Calculated properties

1. ordered Zr₀.₅Ti₀.₅O₂ (space group C2/m, no. 12), (100) facet, 5.2 Å film: PBE theoretical bandgap 2.90 eV; vs measured: bulk Zr0.5Ti0.5O2 (alloy, Pbcn): band gap = 3.65 eV (diffuse reflectance at room temperature)
2. TiNbRu₂ (space group Fm-3m, no. 225), neutral Nb-site vacancy, 32-atom cell: PBEsol electronic density of states near the Fermi level (within about 0.4 eV) 0.523 states/eV per atom
3. B2CSe (space group R3m), sheet, 3 layers: LAK theoretical bandgap 0.59 eV
4. Sc₄AlInN₆ (space group C2, no. 5): r²SCAN+D3(BJ) (remark: doubtful: it includes the strain energy of another functional's geometry) ΔHf -1.68 eV atom⁻¹
5. Cu6In3AlGa2O12 (space group P-31m): PBE effective mass of electrons 0.47 m₀
6. GeSi₄C₄Sn (space group Cm, no. 8), substitutional N impurity at the C site (site 1 of 4), 1 in 12: PBE lattice parameter a 5.713 angstrom, lattice constant b 3.297 angstrom, lattice constant c 14.27 angstrom, mean dopant-site bond length (CN = 4) 1.985 angstrom, relative change in mean atomic volume -0.270 %
7. ZrCuSiAs (space group P4/nmm, no. 129), (100) facet, 7.3 Å film: optB86b-vdW E_vac − EF 4.71 eV
8. Co4IrPtNi2Si8 (space group Cm): PBE (remark: doubtful: it includes the strain energy of another functional's geometry) ΔHf -0.55 eV atom⁻¹
9. MgO (space group Fm-3m), (110) surface, 18.0 Å film: PBEsol+D3(BJ) IP 4.71 eV; vs measured: MgO (Fm-3m): ionisation energy = 9.1 eV (UPS)
10. CaNi₂Si₂ (space group I4/mmm, no. 139), (100) facet, 6.0 Å film: PBE electronic density of states near the Fermi level (within about 0.2 eV) 0.552 states/eV per atom
11. AlTaO4 (space group P2/c), (001) surface, 7.3 Å film: SCAN CBM depth below vacuum 3.56 eV
12. InAlPAs (space group P3m1), (11-20) surface, 6.2 Å film: rev-vdW-DF2 (remark: doubtful: it includes the strain energy of another functional's geometry) surface energy 0.68 J/m^2